First-principles data

At the r²SCAN level, S2 Sc4 Zn1 (space group Cmcm, orthorhombic) shows a volume of 19.6 Å^3/atom.

According to r²SCAN, Li3Ni4CrO8 (space group C2/m) has a volume of 8.6 Å^3/atom.

At the r²SCAN level, B4 Ca1 Hf1 Ru6 (space group Pmmm, orthorhombic) shows a volume of 12.8 Å^3/atom.

According to r2SCAN+U, Fe5 Mo5 Na1 O30 Sr9 (space group C2, monoclinic) has a volume of 12.3 Å^3/atom.

At the r2SCAN+rVV10 level, LaMg3Ag2 (space group P6/mmm) shows a volume of 23.0 Å^3/atom.

According to r²SCAN, Ba1 Cr1 N2 (space group Cmce, orthorhombic) has a volume of 16.2 Å^3/atom.

At the r²SCAN level, Ga3 Mg4 Pd1 (space group Pmm2, orthorhombic) shows a volume of 18.2 Å^3/atom.

According to r²SCAN, Mg15 Mo1 O48 Si16 (space group Cm, monoclinic) has a volume of 8.5 Å^3/atom.

At the r2SCAN+U+rVV10 level, O8 W3 (space group Pbam, orthorhombic) shows a volume of 12.6 Å^3/atom.

According to r²SCAN, Al3 Hf2 Li1 (space group R-3m, rhombohedral) has a volume of 17.1 Å^3/atom.

At the r2SCAN+rVV10 level, Ag1 Cl5 Na4 (space group Immm, orthorhombic) shows a volume of 21.4 Å^3/atom.

When ZrO2 (P21/c) is measured, the volume is 11.70 Å³/atom (diffraction). At the r2SCAN+U level, monoclinic ZrO2 (space group P21/c) shows a volume of 11.8 Å^3/atom.

According to r²SCAN, HfTiB4 (space group P6/mmm) has a volume of 9.2 Å^3/atom.

At the r²SCAN level, Ba1 Ce2 O4 (space group Pnma, orthorhombic) shows a volume of 17.4 Å^3/atom.

At the r²SCAN level, Te1 V3 (space group Pm-3n, cubic) shows a volume of 14.6 Å^3/atom.

At the r²SCAN level, Ca6TiO8 (space group Fm-3m) shows a volume of 13.9 Å^3/atom.

According to r²SCAN, In1 Pd6 Ta1 (space group P4/mmm, tetragonal) has a volume of 15.7 Å^3/atom.

At the r2SCAN+rVV10 level, N3 Sc2 Zr1 (space group P2/m, monoclinic) shows a volume of 11.5 Å^3/atom.

According to HSE, Al4 Cd1 S1 Sb4 (space group I-4, tetragonal) has a volume of 28.1 Å^3/atom.

At the r²SCAN level, Ag1 As1 Se1 (space group Pnma, orthorhombic) shows a volume of 25.6 Å^3/atom.

At the r2SCAN+rVV10 level, Ca1 Ge3 Se4 (space group Pm, monoclinic) shows a volume of 24.1 Å^3/atom.

At the r²SCAN level, Nd1 P1 Rh2 (space group Cmcm, orthorhombic) shows a volume of 17.8 Å^3/atom.

According to r²SCAN, Bi1 Li1 Rh1 (space group P4/nmm, tetragonal) has a volume of 19.3 Å^3/atom.

At the r²SCAN level, Lu7 O32 Ru1 Y8 (space group Cm, monoclinic) shows a volume of 12.5 Å^3/atom.